DFT results

## rutile TiO2
GW (G0W0 from PBE) results
calculated energy gap: 3.14 eV
measured: band gap = 3.0 eV (rutile, bulk)

## diamond (C), -1.5% (001) biaxial strain
DFT-PBEsol results
calculated energy gap: 3.84 eV
measured: unstrained C (diamond, Fd-3m): band gap = 5.5 eV